We ran LDA on Tl2O (thallous oxide) [R-3m] and found that its volume is 21.6 Å³ per atom. In the lab, Tl2O (R-3m) shows a volume of 22.51 Å³/atom (diffraction).
We ran r²SCAN+rVV10 on ScSbSe [P4/nmm] and found that its volume is 24.0 Å³ per atom.
We ran rVV10 on Hf3S4Se2 [P31m] and found that its volume is 23.8 Å³ per atom.
When Ba2SrS3 [P-3m1] is calculated with r²SCAN, the volume is 31.2 Å³ per atom.
When Pt2Pd4Ge3 [Amm2] is calculated with HISS+SOC, the volume is 14.9 Å³ per atom.
We ran HSE06+D3(BJ) on CuNi2Te4S2 [Cm] and found that its volume is 18.7 Å³ per atom.
When InAlFe3Si3 [P-1] is calculated with GGA-PBEsol, the volume is 12.7 Å³ per atom.
When CaNb2O6 (calcium metaniobate) [C2/m] is calculated with r²SCAN, the volume is 13.8 Å³ per atom. Experiment gives CaNb2O6 (Pbcn) a volume of 12.41 Å³/atom (diffraction).
When Co2RbSe2 [I4/mmm] is calculated with r²SCAN (remark: doubtful: it relaxed to a cell whose proportions differ from the given one's by over 8%), the volume is 21.9 Å³ per atom.
We ran r²SCAN on Pt5Zn3V [Imm2] (remark: doubtful: the cells may be in different spin or electronic states, so their differences needn't come from the stated change) and found that its volume is 14.5 Å³ per atom.
When Ni3Te2Se4 [C2/m] is calculated with MACE-MPA-0 (machine-learned potential), the volume is 19.6 Å³ per atom.
We ran GGA-PBEsol on Hf3V2W4 [Immm] and found that its volume is 16.7 Å³ per atom.